Simulation summary

When ordered ZnGa0.5Al1.5O4 [R-3m] is calculated with GGA-PBE, the calculated band gap is 3.4 eV.

When neutral interstitial O (O_i) in low quartz (silicon(IV) oxide) (27-atom cell, O-rich) is calculated with RPBE (remark: doubtful: it includes the strain energy of another functional's geometry), the defect formation energy is 2.5 eV.

When C1 Ge2 Si1 [Cm] is calculated with r2SCAN meta-GGA (remark: doubtful), the electronic density of states near the Fermi level (within about 0.2 eV) is 0.319 states/eV per atom.

We ran GGA-PBEsol on Ir1 Pt1 (010) [Pmmn] (5.8 Å film) and found that its electronic density of states near the Fermi level (within about 0.2 eV) is 1.526 states/eV per atom.

When CuPt-ordered InAlP2 [R3m] is calculated with HSE06@PBE, the calculated smallest direct gap is 2.191 eV. As measured, Al0.5In0.5P (alloy, F-43m) has a smallest direct gap of 2.69 eV (film, 5 K).

We ran GGA-PBE on a neutral In vacancy in YSc2InN4 [C2/m] (32-atom cell) and found that its mean radial displacement of the defect's first coordination shell (positive outward) is 0.139 Å and its displacement d_max of the most displaced host atom is 0.159 Å.

We ran PBE+D3(BJ) on ZrMoSe2Te2 [Cm] and found that its average spacing between adjacent layers is 7.029 Å.

When Ge2 N8 Si3 Zr1 [Pm] is calculated with r2SCAN meta-GGA, the calculated band gap is 2.9 eV.

We ran r2SCAN meta-GGA on B substituting for C (next to 3 Nb and 3 Ta) in HfTa2Nb2C5 [Cm] (1 in 15) and found that its cell parameter a is 5.527 Å, its unit-cell edge length b is 3.191 Å, its lattice parameter c is 13.14 Å, its average distance from the impurity site to the 6 nearest atoms is 2.268 Å and its per-atom volume change ΔV/V0 is 0.542 %.

When an In substitutional on Ga (In_Ga) (9-fold site) in Ga4 Ti5 [P63/mcm] (1 in 16) is calculated with r2SCAN meta-GGA, the cell parameter a is 7.852 Å, the lattice parameter c is 5.436 Å, the average distance from the impurity site to the 9 nearest atoms is 2.922 Å and the per-atom volume change ΔV/V0 is 1.635 %.

We ran GGA-PBE on a (11-20) slab of YAlO3 (yttrium monoaluminate) [R-3c] (10.6 Å film) and found that its electron affinity is 2.5 eV.

When a neutral Sc vacancy (V_Sc) (site 2 of 2) in Ga1 La1 O6 Sc2 [R3] (40-atom cell, from the pure elements) is calculated with GGA-PBE, the defect formation energy is 12.5 eV.

We ran PET-OMat-S (machine-learned potential) on Mn1 Ni2 P2 Sc1 (010) [Pmc21] (20.6 Å film) and found that its E_surf is 1.6 J/m^2.

We ran DFT-LDA on a 2D form of Ge1 I1 P1 Sn1 [Pmn21] (1 layer) (remark: doubtful: it includes the strain energy of another functional's geometry) and found that its ΔHf is -0.3 eV/atom.

We ran HSEsol on Cs2 Li1 S4 V1 [Fddd] and found that its calculated band gap is 2.6 eV.

We ran r2SCAN meta-GGA on N substituting for O in B6O [R-3m] (12.5% N) and found that its total magnetic moment per cell is 0.999 μ_B and its highest spin moment of any atom is 0.413 μ_B.

We ran GGA-PBEsol on a neutral Ga vacancy (V_Ga) (site 1 of 2) in ordered Ga0.5Al0.5N [P3m1] (32-atom cell) (remark: doubtful: the moment doesn't fit the electron count, so bands are partly filled on this k-mesh) and found that its total magnetic moment per cell is 2.686 μ_B and its highest spin moment of any atom is 0.427 μ_B.

When a 2D form of ordered In0.5Ga0.5S [R3m] (1 layer) is calculated with PBE+D3(BJ), the cleavage energy is 0.3 J/m^2.

When Al12 Nb1 (001) [Im-3] (11.4 Å film) is calculated with GGA-PBE, the E_vac − EF is 4.1 eV.

We ran GGA-PBEsol on YPb2VO6 [Amm2] (remark: without LO-TO splitting) and found that its highest Γ-point phonon frequency is 823 cm^-1.

We ran GGA-PBE on a 2D form of MoO2Br2 (molybdenum dioxydibromide) and found that its cell parameter a is 3.983 Å, its unit-cell edge length b is 7.775 Å and its out-of-plane distance between the outermost atoms is 4.832 Å.

We ran GGA-PBEsol on ordered Sn0.125Ge0.25Si0.625 [Cm] and found that its V/N is 22 Å3/atom.

When hexagonal trisodium bismuthide (0001) [P63/mmc] (14.4 Å film) is calculated with DFT-LDA, the electron affinity is 2.5 eV.

When Cd2SSe [Cm] is calculated with GGA-PBE, the ΔHf is -0.6 eV/atom.